DFT results

At the LAK level, a germanium substitutional on nitrogen (GeN) (site 3 of 3) in SrSi6N8 in Imm2 (substituted fraction x = 1/16) shows a maximum site-projected spin moment of 0.254 μ_B.
According to PBE, K2MnTe2 in Ibam has a maximum site-projected spin moment of 4.105 μ_B.
According to r2SCAN, an antimony substitutional on molybdenum (SbMo) in ordered W0.5Mo0.5S2 in P-6m2 (+2.25% equibiaxial strain parallel to (0001), Sb doping level 25%) has a maximum site-projected spin moment of 0.209 μ_B.
At the LDA level, a nitrogen substitutional on oxygen (NO) in cesium aluminate in Fd-3m (substituted fraction x = 1/16) (remark: doubtful) shows a maximum site-projected spin moment of 0.256 μ_B.
According to HSE06, Ba2FeNbO6 in P4/mmm (remark: not the ground state) has a maximum site-projected spin moment of 4.025 μ_B.
According to PW91, NiPtPdAu in Cm has a maximum site-projected spin moment of 0.778 μ_B.
According to revPBE+D3(BJ), an antimony substitutional on germanium (SbGe) in ordered Sn0.5Ge0.5S2 in I41/a (substituted fraction x = 1/10) has a maximum site-projected spin moment of 0.173 μ_B.
At the LAK level, a (100)-oriented surface of perovskite calcium manganite in Pnma (thickness t = 5.3 Å) (remark: not the ground state) shows a maximum site-projected spin moment of 2.776 μ_B.
According to PBEsol, CoNiAl2O6 in R3 has a maximum site-projected spin moment of 0.873 μ_B and a mixing enthalpy with respect to R-3 CoAlO3 and R-3 NiAlO3 of -2.402 meV per atom.
According to PBEsol, a neutral vacancy on the germanium sublattice (VGe) (6-fold site) in ordered Ge1.5Si1.5N4 in R-3m (28-atom supercell) has a maximum site-projected spin moment of 0.391 μ_B.
According to r2SCAN, a (110)-oriented surface of Cs2MoTlF6 in Fm-3m (thickness t = 10.1 Å) has a maximum site-projected spin moment of 1.694 μ_B.
According to PBEsol0, KCrSbAsS7 in P1 has a maximum site-projected spin moment of 2.910 μ_B.
According to r2SCAN, a neutral Ni vacancy (14-fold site) in Ni20B6Sn3 in Fm-3m (29-atom cell) has a maximum site-projected spin moment of 0.002 μ_B.
At the HSE06 level, Hf2TiVN4 in P2/m shows a maximum site-projected spin moment of 1.850 μ_B.
At the LDA level, the (10-10) surface of RbFeMo2O8 in P-3m1 (9.7 Å film) shows a maximum site-projected spin moment of 1.216 μ_B.
According to HSEsol, a (11-20)-oriented surface of Cr2SbTe in P-6m2 (thickness t = 6.0 Å) has a maximum site-projected spin moment of 3.799 μ_B.
According to vdW-DF, a sheet of H2FeO2 in P-3m1 (3 layers) has a maximum site-projected spin moment of 3.657 μ_B.
According to PBEsol, a cadmium substitutional on aluminum (CdAl) (site 2 of 2) in Al5GaN6 in P31m (dopant: Cd, 20%) has a maximum site-projected spin moment of 0.161 μ_B.
According to r2SCAN, CrReO4 in P-43m (remark: doubtful: differences from other cells or methods may come from unequal k-meshes, smearings or other settings) has a maximum site-projected spin moment of 3.236 μ_B. In the lab, CrReO4 (C2/m) shows an ordered moment of 1.91 μB (for Cr, 2 K, neutron powder diffraction).
At the PBEsol level, Na4RuIrO6 in C2 shows a maximum site-projected spin moment of 1.186 μ_B.
According to PBE, TiVO4 in Pmn21 has a maximum site-projected spin moment of 0.715 μ_B.
At the PBE level, CrFeO3 in R-3 shows a maximum site-projected spin moment of 3.763 μ_B.
According to LDA, rhombohedral CrCl3 in R-3 has a maximum site-projected spin moment of 2.634 μ_B. When it is measured, the ordered moment is 2.86 μB (single crystal, for Cr, 5.5 K, single-crystal neutron diffraction).
According to PBEsol, CoCu3 in Pm-3m has a maximum site-projected spin moment of 1.480 μ_B.